When neutral Y$_{\mathrm{In}}$ in Ga$_{2}$InYO$_{6}$ [R3] (40-site supercell, all Δμ = 0 relative to the elemental phases) is calculated with GGA-PBE, the ΔE$_{f}$ is -4.58 eV.

When the cristobalite-type germania (001) surface [P4$_{1}$2$_{1}$2] (t$_{film}$ = 9.1 Å) is calculated with GGA-PBEsol (remark: doubtful: it includes the strain energy of another functional's geometry), the γ$_{surf}$ is 1.53 J m-2.

We ran GGA-PBE on the GaInO$_{3}$ (0001) surface [R-3] (t$_{film}$ = 14.3 Å) and found that its mean nearest-neighbor separation is 2.008 Å, its film thickness t from the outermost nuclear positions is 12.22 Å and its shortest interatomic distance d$_{min}$ is 1.940 Å.

When Re substituting for Nb in sulvanite Cu3NbSe4 [P-43m] (1 in 4) is calculated with r²SCAN, the theoretical widest gap in the density of states around E$_{F}$ is 0.587 eV and the theoretical highest occupied to lowest unoccupied eigenvalue gap is 0.583 eV. Experiment gives undoped Cu3NbSe4 (P-43m) a band gap of 2.17 eV (powder, diffuse reflectance edge).

We ran WC on Pb$_{2}$SnSr [P4/mmm] (remark: doubtful: the cell and its end members may not have kept one structure) and found that its enthalpy of mixing ΔH$_{mix}$ from the Pm-3m end members SrPb$_{3}$ and SrSn$_{3}$ is 3.579 meV/atom.

When a neutral Li vacancy in LiMnNbO4 [P4322] (28-atom cell, from the pure elements) is calculated with GGA-PBE, the ΔE$_{f}$ is 2.76 eV.

When GeBi$_{2}$S$_{2}$Te$_{2}$ [R3m] is calculated with rev-vdW-DF2, the a is 4.159 Å, the c lattice constant is 39.75 Å, the density ρ is 6.777 g/cm^3, the mean nearest-neighbor separation is 2.883 Å and the average interlayer spacing is 13.25 Å.

We ran GGA-PBE on RuCo$_{3}$Si$_{8}$ [Pm-3m] and found that its average DOS within approximately ±0.4 eV of the Fermi level is 0.403 states/eV per atom.

We ran r²SCAN on Bi$_{\mathrm{Sn}}$ (site 2 of 2) in Sn$_{2}$GeSiO$_{8}$ [Imm2] (25% Bi doping) and found that its a is 6.517 Å, its lattice constant b is 6.495 Å, its c lattice constant is 6.081 Å, its average nearest-neighbor distance at the 6-coordinate dopant site is 2.148 Å and its ΔV/V (per-atom volumes) is 3.502 %.

We ran GGA-PBEsol on the In$_{3}$AsSb$_{2}$ (11-20) surface [P-3m1] (t$_{film}$ = 8.2 Å) and found that its theoretical E$_{gap}$ is 0.00 eV.

We ran GGA-PBEsol on the gallium(III) phosphide (110) surface (t$_{film}$ = 3.9 Å) and found that its mean nearest-neighbor separation is 2.282 Å, its film thickness t from the outermost nuclear positions is 2.332 Å and its shortest interatomic distance d$_{min}$ is 2.282 Å.

We ran GGA-PBEsol on InGaAlP3 [C2221] and found that its a is 5.584 Å, its lattice constant b is 16.84 Å, its c lattice constant is 5.586 Å, its density ρ is 3.851 g/cm^3, its mean nearest-neighbor separation is 2.397 Å and its shortest interatomic distance d$_{min}$ is 2.370 Å.

When neutral Cu$_{\mathrm{Ga}}$ in θ-Ga$_{2}$Cu [P4/mmm] (supercell of 24 atoms) is calculated with r²SCAN, the mean outward NN displacement Δr around the defect is -0.057 Å and the maximum displacement of a host atom from its unrelaxed position is 0.142 Å.

We ran GGA-PBEsol on the GeSiO$_{4}$ (100) surface [P2$_{1}$] (t$_{film}$ = 4.4 Å) and found that its EA is 4.14 eV.

When GeC$_{3}$Si$_{12}$ [Pm] is calculated with GFN1-xTB (tight binding), the volume per atom is 18.1 A^3/atom.

When the CsCl-type GaIr (110) surface (t$_{film}$ = 10.8 Å) is calculated with HSEsol, the theoretical E$_{gap}$ is 0.00 eV.

We ran GGA-PBEsol on Y$_{\mathrm{Hf}}$ in cubic Laves phase W$_{2}$Hf (1 out of 8) and found that its substitution energy E$_{sub}$ is 1.17 eV.

We ran PET-OMat-S+D3(BJ) (machine-learned potential) on Bi$_{2}$Sb$_{4}$Se$_{2}$Te$_{7}$ [C2/m] (remark: without LO-TO splitting) and found that its highest Γ-point phonon frequency is 168 cm^-1.

We ran GGA-PBEsol on neutral Pd$_{\mathrm{Na}}$ in Pb$_{4}$AuPd$_{3}$Na$_{4}$ [C222] (supercell of 24 atoms) and found that its average DOS within approximately ±0.4 eV of the Fermi level is 0.393 states/eV per atom.

When the AlGa$_{2}$PAs$_{2}$ (010) surface [Cm] (t$_{film}$ = 4.0 Å) is calculated with r²SCAN, the γ$_{surf}$ is 0.65 J m-2.

When FeNi$_{2}$Co [P4/mmm] is calculated with PET-OMat-S (machine-learned potential), the E$_{f}$ is -0.06 eV/atom.

We ran GGA-PBE on neutral Vac$_{\mathrm{N}}$ (site 2 of 4) in SiGe$_{2}$N$_{4}$ [P2$_{1}$/m] (28-site supercell, all Δμ = 0 relative to the elemental phases) (remark: doubtful: it includes the strain energy of another functional's geometry) and found that its ΔE$_{f}$ is 4.02 eV.

We ran GGA-PBE on Hf2TiN3 [C2/m] and found that its a is 10.46 Å, its lattice constant b is 3.158 Å and its c lattice constant is 8.905 Å.

We ran MACE-MPA-0 (machine-learned potential) on neutral Vac$_{\mathrm{O}}$ (site 1 of 3) in BST50 [P4/mmm] (30-site supercell, all Δμ = 0 relative to the elemental phases) and found that its ΔE$_{f}$ is 4.87 eV.